First-principles data

Task: estimate the HSE06+D3(BJ) result for a Mg atom occupying a Zn lattice site (site 2 of 3) in 6H-ZnS (P6_3mc, hexagonal) (1 in 18).
Answer: calculated widest gap near the Fermi level 3.462 eV and calculated gap between filled and empty levels 3.462 eV
As measured, undoped ZnS (6H, P63mc) has a band gap of 3.84 eV.

Task: estimate the optB88-vdW result for a Pb atom occupying an Al lattice site in rock-salt AlN (1 in 27) (remark: doubtful).
Answer: calculated widest gap near the Fermi level 2.158 eV
When undoped AlN (2H, P63mc) is measured, the band gap is 6.2 eV (300 K).

Q: What does mBJ give for TaSbO5 (Amm2)?
A: The calculated widest gap near the Fermi level is 2.520 eV and the calculated gap between filled and empty levels is 2.520 eV.

Task: estimate the PBE0 result for Ge substituting for P in Al3PAs2 (P3m1) (under +1.2% of biaxial strain in the (0001) plane ({111} on the underlying cubic axes), 1 in 4).
Answer: calculated widest gap near the Fermi level 1.653 eV and calculated gap between filled and empty levels 0.000 eV

Task: estimate the HSE06@PBE result for neutral interstitial Cd in ordered Cd0.5Zn0.5Se (R3m, rhombohedral) (28-atom cell).
Answer: calculated widest gap near the Fermi level 0.983 eV and calculated gap between filled and empty levels 0.983 eV
In experiments on undoped Cd0.5Zn0.5Se (alloy, F-43m), the band gap is 2.1 eV (experimental value quoted from Adachi's 2009 compilation).

Q: What does DFT (PBEsol) give for a two-dimensional structure of Bi3SbTe6?
A: The calculated widest gap near the Fermi level is 0.831 eV and the calculated gap between filled and empty levels is 0.831 eV.

Task: estimate the revPBE+D3(BJ) result for a F atom occupying an O lattice site (next to 3 Sn) in ordered Sn0.75Si0.25O2 (R-3, rhombohedral) (1 in 16).
Answer: calculated widest gap near the Fermi level 0.383 eV and calculated gap between filled and empty levels 0.000 eV

Task: estimate the DFT-LDA result for N substituting for C (site 6 of 6) in TiSiC2 (P3m1) (1 in 24).
Answer: calculated widest gap near the Fermi level 1.099 eV and calculated gap between filled and empty levels 0.000 eV

Q: What does GFN1-xTB (tight binding) give for a Bi atom occupying a Hg lattice site in Cu2HgBr4 (I-42m, tetragonal) (1 in 5)?
A: The calculated widest gap near the Fermi level is 2.329 eV and the calculated gap between filled and empty levels is 0.000 eV.

Task: estimate the HSE06@PBE result for neutral interstitial Se in γ-GaSe (28-atom cell).
Answer: calculated widest gap near the Fermi level 1.298 eV and calculated gap between filled and empty levels 1.298 eV
In the lab, undoped GaSe (R3m) shows a band gap of 2.1 eV (Photoluminescence).

Task: estimate the PBEsol+U result for the neutral Cu interstitial in K2NiO2 (I4/mmm, tetragonal) (under -1% of biaxial strain in the (001) plane, 25-atom cell).
Answer: calculated widest gap near the Fermi level 0.786 eV and calculated gap between filled and empty levels 0.620 eV

Task: estimate the DFT (PBE) result for HfZr3O8 (P1).
Answer: calculated widest gap near the Fermi level 3.711 eV and calculated gap between filled and empty levels 3.711 eV

Task: estimate the HSE06 hybrid DFT result for ordered Sn0.2Si0.3Ge0.5 (C2, monoclinic).
Answer: calculated widest gap near the Fermi level 1.072 eV and calculated gap between filled and empty levels 1.072 eV

Q: What does HSE06 hybrid DFT give for monoclinic NaOH?
A: The calculated widest gap near the Fermi level is 4.832 eV and the calculated gap between filled and empty levels is 4.832 eV.

Task: estimate the DFT (PBE) result for the neutral Cu vacancy (8-fold site) in Ag3Cu5O4 (P2/m, monoclinic) (24-atom cell).
Answer: calculated widest gap near the Fermi level 0.464 eV and calculated gap between filled and empty levels 0.000 eV

Task: estimate the HSE06@PBE result for C substituting for N (site 6 of 8) in GeSi5N8 (Pm) (1 in 24).
Answer: calculated widest gap near the Fermi level 3.091 eV, calculated gap between filled and empty levels 2.065 eV, net spin moment of the cell 1 μB and largest spin moment on one atom 0.227 μB

Task: estimate the HSE06@PBE result for neutral Zn on the Cd site in ordered Mg0.25Cd0.25Zn0.5O (P3m1, trigonal) (32-atom cell).
Answer: calculated widest gap near the Fermi level 2.304 eV and calculated gap between filled and empty levels 2.304 eV

Q: What does rev-vdW-DF2 give for a P atom occupying a Se lattice site (site 4 of 4) in SnSSe (Cm, monoclinic) (1 in 8)?
A: The calculated widest gap near the Fermi level is 0.272 eV and the calculated gap between filled and empty levels is 0.000 eV.
Experimentally, SnSSe (alloy, P-3m1) has a band gap of 1.59 eV (nanostructure, diffuse reflectance).

Task: estimate the HSEsol result for Be2Zn3S4Se (R3m, rhombohedral).
Answer: calculated widest gap near the Fermi level 3.152 eV and calculated gap between filled and empty levels 3.152 eV

Task: estimate the DFT (PBE) result for a N atom occupying an O lattice site (site 3 of 3) in HfSn3O8 (C2/m, monoclinic) (1 in 16).
Answer: calculated widest gap near the Fermi level 1.046 eV and calculated gap between filled and empty levels 0.928 eV

Task: estimate the r2SCAN meta-GGA result for a Ba atom occupying an Y lattice site (site 1 of 2) in ordered YTa0.5Nb0.5O4 (C2, monoclinic) (1 in 4).
Answer: calculated widest gap near the Fermi level 3.932 eV and calculated gap between filled and empty levels 0.000 eV

Task: estimate the rSCAN result for ordered Sc0.75In0.25N (C2/m, monoclinic).
Answer: calculated widest gap near the Fermi level 1.080 eV and calculated gap between filled and empty levels 1.080 eV

Q: What does DFT-LDA give for a Pb atom occupying a Ba lattice site in cubic BaF2 (Fm-3m, cubic) (1 in 8)?
A: The calculated widest gap near the Fermi level is 5.676 eV and the calculated gap between filled and empty levels is 5.676 eV.
In experiments on undoped BaF2 (Fm-3m), the band gap is 10.6 eV.

Task: estimate the r2SCAN+rVV10 result for Cr2O3 (R-3c).
Answer: calculated widest gap near the Fermi level 2.498 eV and calculated gap between filled and empty levels 2.498 eV
Experiment gives it a band gap of 3.5 eV (eskolaite).

Q: What does r2SCANh give for neutral Ti on the Hf site (site 2 of 3) in ordered Hf1.5Ti1.5N2O3 (Cm, monoclinic) (48-atom cell)?
A: The calculated widest gap near the Fermi level is 3.023 eV and the calculated gap between filled and empty levels is 3.023 eV.

Q: What does PW91 give for NiSi3P4 (I-42m, tetragonal)?
A: The calculated widest gap near the Fermi level is 0.313 eV and the calculated gap between filled and empty levels is 0.313 eV.

Q: What does HSEsol give for neutral Ag on the Sc site in ScAgO2 (P6_3/mmc, hexagonal) (32-atom cell)?
A: The calculated widest gap near the Fermi level is 2.128 eV and the calculated gap between filled and empty levels is 0.000 eV.
In experiments on undoped ScAgO2 (R-3m), the optical gap is 3.8 eV (powder, diffuse reflectance).

Q: What does DFT (PBEsol) give for the neutral C vacancy in wurtzite SiC (48-atom cell)?
A: The calculated widest gap near the Fermi level is 1.455 eV and the calculated gap between filled and empty levels is 0.000 eV.
In the lab, undoped SiC (2H, P63mc) shows a band gap of 3.2 eV.

Task: estimate the HSE06@PBE result for the neutral O vacancy (site 5 of 5) in coesite (SiO2) (C2/c, monoclinic) (24-atom cell).
Answer: calculated widest gap near the Fermi level 7.064 eV and calculated gap between filled and empty levels 7.064 eV
In the lab, undoped SiO2 (phase not stated) shows a band gap of 9.1 eV (298 K).

Task: estimate the BLYP+D3(BJ) result for In2GeSiO7 (Cm).
Answer: calculated widest gap near the Fermi level 2.469 eV and calculated gap between filled and empty levels 2.469 eV

Q: What does HSE06 hybrid DFT give for a Bi atom occupying a Si lattice site in ordered Si0.25Ge0.75C (P-43m, cubic) (1 in 4)?
A: The calculated widest gap near the Fermi level is 2.208 eV and the calculated gap between filled and empty levels is 0.000 eV.

Task: estimate the r2SCAN meta-GGA result for chalcopyrite-type ZnGeP2.
Answer: calculated widest gap near the Fermi level 1.452 eV and calculated gap between filled and empty levels 1.452 eV
In the lab, ZnGeP2 (I-42d) shows a band gap of 2.2 eV.